DFT results

formula & space group & system & theory & remark & result & experiment \\
\hline
cubic InN & - & (110) face, 14.1 Å thick & PBE & - & electron affinity (EA) 4.82 eV & InN (P63mc): electron affinity = 5.7 eV \\
Mo$_{2}$S$_{3}$Se & Pmn2$_{1}$ & V$_\text{S}^{×}$ center (site 2 of 3), 24-atom simulation cell, with respect to the elemental phases & PBE+rVV10L & doubtful: it includes the strain energy of another functional's geometry & ΔE$_{f}$ 3.06 eV & - \\
SnGe$_{2}$W$_{3}$O$_{15}$ & Cm & - & PBEsol & - & mass density 7.076 g/cm³; mean nearest-neighbor separation 1.869 Å; a-axis length 12.26 Å; b-axis lattice constant 7.008 Å; cell length c 6.884 Å; conventional-cell β 123.1 deg & - \\
NbW$_{2}$S$_{6}$ & - & S$_\text{W}^{×}$ center (site 1 of 2) in a sheet, 27-atom simulation cell & GFN1-xTB (tight binding) & - & D(E) averaged from about 0.4 eV below to about 0.4 eV above E$_{F}$ 0.499 states/eV per atom & - \\
Mo3ReS8 & Pmm2 & arsenic replacing sulfur (AsS) (site 3 of 4), 3.12% As-doped & r2SCAN+D3(BJ) & - & a-axis length 3.172 Å; b-axis lattice constant 12.33 Å; cell length c 5.495 Å; average nearest-neighbor distance at the 3-coordinate dopant site 2.533 Å; relative change in volume per atom 0.556 % & - \\
TeSe5 & P1 & - & PBE+D3(BJ) & - & mass density 5.632 g/cm³; mean nearest-neighbor separation 2.488 Å; a-axis length 4.118 Å; b-axis lattice constant 6.660 Å; cell length c 6.681 Å; average bond length from Te to its 2 closest atoms 2.637 Å & - \\
LaTiSi$_{2}$ & Pmn2$_{1}$ & (110) face, 10.1 Å thick & LDA & - & D(E) averaged from about 0.2 eV below to about 0.2 eV above E$_{F}$ 0.783 states/eV per atom & - \\
Ca4P2O & I4/mmm & (100) surface, 6.7 Å film & HSE06 & doubtful: the step to a band edge, which was taken from another method's bands, may not hold here & theoretical direct band gap 0.189 eV & - \\
HgZn$_{3}$S$_{4}$ & Pm & As$_\text{S}$ center (site 3 of 4), +2% in-plane biaxial strain, (010)-oriented (hexagonal parent {11-20}), doping level 1 in 16 & PBEsol & - & substitution energy E$_{sub}$ 2.40 eV & - \\
Mo$_{2}$ZrTi$_{2}$N$_{5}$ & C2/m & - & PBE & - & D(E) averaged from about 0.4 eV below to about 0.4 eV above E$_{F}$ 0.438 states/eV per atom & - \\
calcite-type GaBO$_{3}$ & - & Si$_\text{B}$ center, 1-in-8 replacement & PBE & - & theoretical largest gap near E$_{F}$ 3.366 eV; theoretical ε(lowest unoccupied) − ε(highest occupied) 0.000 eV & - \\
CuSnF$_{6}$ & P$\bar{1}$ & - & HSE06 & - & theoretical ε(lowest unoccupied) − ε(highest occupied) 4.360 eV; max. atomic spin moment m$_{s}$ 0.849 μ_B & - \\
ilmenite-type ZnGeO$_{3}$ & R$\bar{3}$ & (11$\bar{2}$0) face, 7.5 Å thick & LDA & - & theoretical direct band gap 1.882 eV & - \\
B19 TiAu martensite & - & (110) face, 6.1 Å thick & PBEsol & - & WF 4.15 eV & - \\
GaS & P-6m2 & sheet, 2 layers & PBE+D3(BJ) & - & ionization potential (IP) 5.98 eV & GaS (P63/mmc): ionisation energy = 6.5 eV (ultraviolet photoemission in ultrahigh vacuum) \\
rock-salt NaCl & Fm-3m & - & PBE & - & orientationally averaged electronic relative permittivity ε$_{r}$,∞ 2.517; n$_{∞}$ (orientational average) 1.587; signed birefringence (n$_{ε}$ − n$_{ω}$) 0.000 & electronic permittivity = 2.25 (table mostly at 300 K), refractive index = 1.544 (rocksalt, white light) \\
In$_{2}$Ga$_{2}$SSe$_{3}$ & P3m1 & - & PBE+D3(BJ) & - & a-axis length 3.851 Å; cell length c 16.36 Å & - \\
InGa$_{2}$Al$_{3}$As$_{2}$P$_{4}$ & P1 & - & MACE-MPA-0+D3(BJ) (machine-learned potential) & - & B$_{0}$ 88 GPa & - \\
H$_{2}$NiO$_{2}$ & P$\bar{3}$m1 & two-dimensional (2D) nanosheet, layer number N = 1 & HSE03 & - & magnetic moment 0.40 Bohr magnetons per atom & - \\
Hf$_{2}$TiC$_{3}$ & I4/mmm & - & PBEsol & - & atomic volume 11.5 Å3/atom & - \\
TaNi3 & Pmmn & (100) surface, 8.5 Å film & optB88-vdW & - & WF 4.96 eV & - \\
CrCo$_{2}$Si Heusler alloy & - & - & PBEsol & - & magnetic moment 1.00 Bohr magnetons per atom & - \\
HfZrSi$_{2}$O$_{8}$ & I$\bar{4}$m2 & - & HSE06@PBE & - & theoretical band gap 6.98 eV & - \\
beta-ZrNCl & - & two-dimensional (2D) nanosheet, layer number N = 1 & r2SCAN+D3(BJ) & - & energy of cleavage 0.27 J/m² & - \\